r²SCAN run on ordered In0.5Ga0.5Se (Pmn21) finished: hole mass (harmonic mean over directions) = 0.452 m_e
rev-vdW-DF2 run on CoBr2, atomically thin sheet, bilayer, parallel stacking, Br over Br finished: largest spin moment on one atom = 2.423 μB, binding energy of the two layers = 0.162 J/m²
PBEsol run on Co3Ni3N2 (P321), periodic 1/1 multilayer (remark: doubtful) finished: formation energy = -0.06 eV per atom
LDA (VWN) run on Heusler TiCo2Sn (Fm-3m) finished: density of states within about 0.4 eV of the Fermi level = 0.677 states/eV per atom, spin polarisation near the Fermi level = -0.01 %, largest spin moment on one atom = 0.917 μB; vs expt.: ordered moment 1.03 μB (for Co, Moment per Co)
r²SCAN run on Mg2ZnCdO4 (P-4m2), periodic 1/1 multilayer finished: calculated band gap = 1.84 eV
LDA run on ordered Hg0.5Zn0.5Te (P3m1) finished: formation energy = -0.26 eV per atom
PBE run on PdPtBiSn (P3m1), periodic 1/1 multilayer finished: formation energy = -0.40 eV per atom
LDA run on HfMoCN (P3m1), periodic 1/1 multilayer (remark: doubtful: it includes the strain energy of another functional's geometry) finished: formation energy = -0.67 eV per atom
PET-OMat-S (machine-learned potential) run on Rb2Li2SeS (P21/m), periodic 2/2 multilayer finished: shear modulus (Hill average) = 14.54 GPa, Young's modulus (Hill average) = 35.70 GPa, Poisson's ratio (Hill average) = 0.228, longitudinal speed of sound in a polycrystal = 3.597 km/s, transverse speed of sound in a polycrystal = 2.136 km/s, elastic Debye temperature = 238.7 K
SevenNet-0 (machine-learned potential) run on In2Al2SbAs2P (Pmm2), periodic 2/2 multilayer finished: formation energy = -0.30 eV per atom
rev-vdW-DF2 run on HfSSe (P3m1) finished: volume = 23.2 Å³ per atom
MACE-MPA-0 (machine-learned potential) run on TiWAl4 (F-43m) finished: shear modulus (Hill average) = 84.14 GPa, Young's modulus (Hill average) = 221.5 GPa, elastic constant C11 = 302.0 GPa, elastic constant C12 = 150.0 GPa, elastic constant C44 = 90.01 GPa, highest zone-centre vibration of the computed cell = 526.5 cm⁻¹
PBE run on FeBr2, atomically thin sheet, two stacked monolayers, same orientation, bromine above deeper-lying bromine finished: magnetic moment = 1.33 μB per atom
MACE-MPA-0 (machine-learned potential) run on Ti4Al2CN (P-6m2), periodic 2/2 multilayer finished: volume = 13.5 Å³ per atom
LDA run on BaAs2 (P6/mmm) (remark: doubtful: it includes the strain energy of another functional's geometry) finished: formation energy = -0.77 eV per atom
PBE+D3(BJ) run on In2S3, atomically thin sheet, two monolayers stacked with a 180° twist, sulfur above sulfur finished: calculated band gap = 0.96 eV